DFT results

compound, symmetry, system, theory, result, experimental value
PbSb2Te4, -, 2D form, PBE, ionization potential 5.14 eV, -
HfP (hafnium phosphide), "Fm-3m, No. 225", -, PBE, density of electronic states g(E) within roughly 0.2 eV on either side of the Fermi level 0.420 states/eV per atom; mean Fermi speed 8.760 10⁵ m/s; Voigt–Reuss–Hill shear modulus 80.01 GPa; E_Hill 203.3 GPa; C11 366.5 GPa; C12 37.87 GPa, -
Mo7W, "P2/m, No. 10", under biaxial strain of -1.2% in the (100) plane, LDA, density of electronic states g(E) within roughly 0.2 eV on either side of the Fermi level 0.637 states/eV per atom; mean in-plane stress σ∥ (positive = tensile) -5.255 GPa, -
ScFe2Co2Ge2, Pnnm, -, PBE, highest spin moment of any atom 2.190 μ_B, -
O4SiSn, "P2, No. 3", -, HSE06@PBE, calculated Eg (direct) 4.116 eV, -
2H-SiC, P63mc, started as wurtzite, LDA, enthalpy of formation -0.26 eV atom⁻¹, SiC (phase not stated): formation enthalpy = -0.325 eV/atom (298 K)
LaPb3, "Pm-3m, No. 221", -, SCAN, volume 29.7 Å³/atom, volume = 30.16 Å³/atom (diffraction)
MoReS4, "Pm, No. 6", "ε_[100] = +1%, uniaxial", r2SCAN+D3(BJ), density of electronic states g(E) within roughly 0.2 eV on either side of the Fermi level 0.505 states/eV per atom; strain energy Es 0.798 meV/atom; axial stress under uniaxial loading (tensile positive) 1.392 GPa, -